LaBiGa2O6 (space group R3), neutral Bi-on-Ga antisite (site 1 of 2), 30-atom cell by HSE06@PBE → calculated largest spacing between adjacent energy levels near the Fermi level 3.263 eV, calculated occupied-unoccupied gap 3.263 eV
Fe2CoZn (space group P4/mmm) by PBE → unit cell dimension a 3.619 Å, c-axis lattice parameter 3.661 Å
ordered Al₁.₅In₀.₅CO (space group P3m1) by HSE06 → calculated energy gap 0.0 eV
CdI2-type GeI₂ (space group P3̄m1), 2D slab, layer number N = 1 by rev-vdW-DF2 → calculated smallest direct gap 2.541 eV; vs experiment: bulk GeI2 (P-3m1): band gap 2.59 eV (optical measurement)
Pt3 S2 Se4 (space group P3̄m1) by rev-vdW-DF2 → DOS within ~0.4 eV of EF 0.223 states/eV per atom
Al1 Ga1 N1 P1 (space group Pmn2₁) by PBEsol → GH 56.58 GPa, VRH-averaged elastic modulus E 145.6 GPa, polycrystalline Poisson's ratio ν (Hill average) 0.287, empirical-model Hv 8.543 GPa, polycrystalline longitudinal sound velocity 6.983 km/s, aggregate shear-wave velocity VS 3.817 km/s
BN (space group Fmm2) by LDA → average electron effective mass 0.46 m_0
CdZnSe2 (space group R3m) by PBEsol → calculated smallest direct gap 0.618 eV; vs experiment: CdZnSe2 (alloy, F-43m): band gap 2.1 eV (experimental value quoted from Adachi's 2009 compilation)
Ge5 Si1 (space group P3m1), In incorporated on the Si sublattice (InSi), 1 out of 4 by PBEsol → calculated occupied-unoccupied gap 0.000 eV
ordered Hf₀.₅Zr₀.₅N (space group P4/mmm) by WC → bulk modulus K 280 GPa
Mg2 O3 Zn1 (space group P3m1), In incorporated on the Zn sublattice (InZn) (site 1 of 2), 1 out of 6 by LDA → ΔE_sub 1.2 eV
zeta′-Au₅Sn, neutral Sn-on-Au antisite (SnAu) (next to 9 Au and 3 Sn), 24 atoms per supercell by PBE (remark: doubtful) → DOS within ~0.4 eV of EF 0.303 states/eV per atom
Pb4 S3 Sn1 Te2 (space group I4mm), (010) surface, 6.2 Å thick film by r2SCAN+rVV10 → calculated smallest direct gap 0.796 eV
Mn1 W1 (space group Cmm2), (010) surface, 8.5 Å thick film by PBEsol → net magnetization 0.7 μB per atom
Al2 O6 Sc1 Y1 (space group Imm2) by r2SCAN → ΔEf -3.6 eV per atom
2H-SnS2 (space group P-3m1), sheet, 2 layers by revTPSS → ionization potential 6.8 eV; vs experiment: SnS2 (P-3m1): ionisation energy 6.44 eV (single crystal, 300 K, slight surface contamination, possible band bending, XPS)